Calculated properties

crystal, symmetry, case, method, remark, result, measured
orthorhombic Al₅Ru, No. 47, -, HSE06, -, bulk modulus 125 GPa, -
tetragonal Y₂TeSe, No. 99, -, HSE06, -, density of electronic states g(E) within roughly 0.2 eV on either side of the Fermi level 0.405 states/eV per atom; average Fermi velocity 6.050 10⁵ m/s, -
MgCdTe2, Pmn21, -, PET-OMat-S (machine-learned potential), -, volume 35.4 Å^3/atom, -
orthorhombic Ga₂In₂As₂PSb, No. 35, -, r2SCAN, -, average nearest-neighbor distance around As (CN = 4) 2.569 Å, -
rhombohedral GaIrSr₂, No. 160, -, PBEsol, -, resistivity–mean free path product in the basal plane 21.11 10⁻¹⁶ Ω m²; ρλ along the c-axis 22.37 10⁻¹⁶ Ω m²; Hill-averaged Poisson ratio 0.356; isotropic aggregate VP 2.660 km/s; aggregate shear-wave velocity VS 1.257 km/s; Debye characteristic temperature from elastic data 132.9 K, -
tetragonal InCu₂BSe₄, No. 82, -, r2SCAN, -, volume 20.6 Å^3/atom, -
trigonal SiC, No. 156, +1.5% uniaxial strain along [11-20], Vashishta (force field), -, lowest zone-center optical phonon frequency (negative if imaginary) 150.9 cm^-1, -
Na2MgHfTe4, P2/m, -, r2SCAN, -, lowest zone-center optical phonon frequency (negative if imaginary) 42.55 cm^-1, -
HfMnPtRh, F-43m, -, PBEsol, -, ΔHf -0.59 eV atom⁻¹, -
tetragonal In₂ZnMgSr, No. 119, -, PBEsol, -, ΔHf -0.28 eV atom⁻¹, -
B2 InRh, -, +1.6% biaxial strain in the (110) plane, PBEsol, -, volume 16.4 Å^3/atom, unstrained InRh (Pm-3m): volume 16.32 Å³/atom (diffraction)
rhombohedral GaKC₂O₆, No. 148, on the lattice of KAlC2O6, HSE06, -, theoretical minimum direct band gap 6.817 eV, -
PbSnSeTe, R-3m, -, PET-OMat-S (machine-learned potential), without LO-TO splitting, highest-frequency Γ mode without LO–TO splitting 148 cm^-1, -
triclinic GaAl₃Ca₄As₄O₄, No. 1, -, PBEsol, -, lowest zone-center optical phonon frequency (negative if imaginary) 43.69 cm^-1; mean electronic dielectric constant ε∞ 7.135; directionally averaged long-wavelength refractive index 2.671, -
orthorhombic GaRuMg, No. 47, -, SOGGA, -, bulk modulus 111 GPa, -
orthorhombic NiMg₂O₃, No. 71, -1.5% uniaxial strain along [100], OFR2, -, volume 9.0 Å^3/atom, -